Q: What does r2SCAN give for Zr2O(AsO4)2 in No. 12 (remark: without LO-TO splitting)?
A: The highest zone-center phonon frequency is 977 cm⁻¹.

Task: estimate the r2SCAN+rVV10 result for Rb2Mn3Se4 in Ibam (remark: without LO-TO splitting).
Answer: highest zone-center phonon frequency 254 cm⁻¹

Task: estimate the r2SCAN result for LuNiPb in No. 189 (remark: has imaginary modes; without LO-TO splitting).
Answer: highest zone-center phonon frequency 178 cm⁻¹

Task: estimate the r2SCAN+U result for Na3Fe(CO3)(PO4) in P21/m (remark: without LO-TO splitting).
Answer: highest zone-center phonon frequency 1533 cm⁻¹

Q: What does r2SCAN give for BaGeN2 in No. 64 (remark: without LO-TO splitting)?
A: The highest zone-center phonon frequency is 882 cm⁻¹.

Task: estimate the r2SCAN+rVV10 result for C4H12O14P2Zn in No. 2 (remark: without LO-TO splitting).
Answer: highest zone-center phonon frequency 3585 cm⁻¹

Task: estimate the r2SCAN result for Ba3ZnPtO6 in No. 167 (remark: without LO-TO splitting).
Answer: highest zone-center phonon frequency 597 cm⁻¹

Task: estimate the r2SCAN result for SrMg2ZnF8 in No. 65 (remark: without LO-TO splitting).
Answer: highest zone-center phonon frequency 510 cm⁻¹

Q: What does r2SCAN give for Bi3NF6 in No. 57 (remark: without LO-TO splitting)?
A: The highest zone-center phonon frequency is 647 cm⁻¹.

Q: What does r2SCAN give for RbBe2(BO3)F2 in R-3c (remark: without LO-TO splitting)?
A: The highest zone-center phonon frequency is 1306 cm⁻¹.

Q: What does r2SCAN give for β-Pb3V2O8 (remark: without LO-TO splitting)?
A: The highest zone-center phonon frequency is 865 cm⁻¹.

Task: estimate the r2SCAN result for SrMg in No. 221 (remark: without LO-TO splitting).
Answer: highest zone-center phonon frequency 171 cm⁻¹

Q: What does r2SCAN give for Ca3Ga2P4 in No. 58 (remark: without LO-TO splitting)?
A: The highest zone-center phonon frequency is 368 cm⁻¹.

Q: What does r2SCAN+rVV10 give for Zn(H2PO4)2·2H2O in No. 14 (remark: without LO-TO splitting)?
A: The highest zone-center phonon frequency is 3380 cm⁻¹.

Q: What does r2SCAN+U give for Fe12O13 in P1 (remark: without LO-TO splitting)?
A: The highest zone-center phonon frequency is 533 cm⁻¹.

Q: What does r2SCAN give for ordered Ba0.75Ca0.25O in No. 38 (remark: has imaginary modes; without LO-TO splitting)?
A: The highest zone-center phonon frequency is 334 cm⁻¹.

Task: estimate the r2SCAN result for MgHf3N4 in No. 221 (remark: without LO-TO splitting).
Answer: highest zone-center phonon frequency 542 cm⁻¹

Task: estimate the r2SCAN+rVV10 result for gamma-SeO2 in No. 26 (remark: without LO-TO splitting).
Answer: highest zone-center phonon frequency 933 cm⁻¹

Q: What does r2SCAN+rVV10 give for ordered W0.5Mo0.5TeSe in No. 156 (remark: without LO-TO splitting)?
A: The highest zone-center phonon frequency is 324 cm⁻¹.

Task: estimate the r2SCAN result for SrMgGe in No. 62 (remark: without LO-TO splitting).
Answer: highest zone-center phonon frequency 252 cm⁻¹

Q: What does r2SCAN give for Nd2AlO3N in No. 107 (remark: without LO-TO splitting)?
A: The highest zone-center phonon frequency is 711 cm⁻¹.

Q: What does r2SCAN+rVV10 give for claudetite (As2O3) in P21/c (remark: without LO-TO splitting)?
A: The highest zone-center phonon frequency is 854 cm⁻¹.
In the lab, it shows a highest zone-centre phonon of 814 cm⁻¹ (Raman).

Q: What does r2SCAN+U give for BaSrCrO4 in No. 11 (remark: has imaginary modes; without LO-TO splitting)?
A: The highest zone-center phonon frequency is 762 cm⁻¹.

Q: What does r2SCAN give for Sr2CdTeO6 in No. 14 (remark: without LO-TO splitting)?
A: The highest zone-center phonon frequency is 711 cm⁻¹.